Calculated properties

Formula & Space group & Method & Mean atomic volume [Å^3/atom] & measured \\
\hline
orthorhombic Zn2HgTe3 & Imm2 & DFT (PBEsol) & 29.9 & - \\
orthorhombic SnRh2Ti & Immm & HSE06 hybrid DFT & 15.3 & - \\
B2 CdLu & - & DFT (PBEsol) & 23.5 & - \\
BaIn2O4 & P21/m & DFT (PBEsol) & 15.6 & BaIn2O4 (P21/c): volume 14.68 Å³/atom (diffraction) \\
tetragonal BiYLa & P4/nmm & DFT (PBEsol) & 31.4 & - \\
rhombohedral Ru3VTe6 & R-3 & DFT (PBEsol) & 21.7 & - \\
rhombohedral Al4InAsSb4 & R3m & HSE06 hybrid DFT & 29.1 & - \\
monoclinic GaHgZnAgS2Se2 & Cm & SevenNet-0 (machine-learned potential) & 24.6 & - \\
orthorhombic AlGaAg2Te4 & Fmm2 & DFT (PBEsol) & 29.8 & - \\
monoclinic InAl3Ga4As4Sb4 & Cm & r2SCAN meta-GGA & 27.2 & - \\
Ga5Sb2AsSe3 & Pmm2 & PET-OMAD-S (machine-learned potential) & 26.5 & - \\
tetragonal Al4Ga2PdY & P4/mmm & r2SCAN meta-GGA & 18.1 & - \\
rhombohedral Ir3S8 & R-3 & PET-MAD-S 1.6 (machine-learned potential) & 16.8 & - \\
hexagonal AlCu3 & P6_3/mmc & PET-OMat-S (machine-learned potential) & 12.4 & - \\
rhombohedral Y6La2Ge3Se5 & R-3m & DFT (PBEsol) & 25.1 & - \\
cubic Ba2P & Fd-3m & r²SCAN+SOC & 50.0 & - \\
orthorhombic CuSr2S3 & Immm & MACE-MPA-0 (machine-learned potential) & 24.2 & - \\
spinel silver(I) tungstate & - & DFT (PBEsol) & 14.2 & - \\
orthorhombic PdNiY2As2 & Pmc2_1 & DFT (PBEsol) & 18.5 & - \\
trigonal V2TiBaO8 & P-3m1 & SevenNet-0 (machine-learned potential) & 16.4 & - \\
cubic BiPdAs & P2_13 & DFT (PBEsol) & 21.3 & - \\
La4RuZn3 & Fmmm & r2SCAN meta-GGA & 25.3 & - \\
rhombohedral GaCu2AgSc4 & R-3m & DFT (PBEsol) & 17.7 & - \\
orthorhombic NiCoFe & Pnma & PET-OMat-S (machine-learned potential) & 10.6 & - \\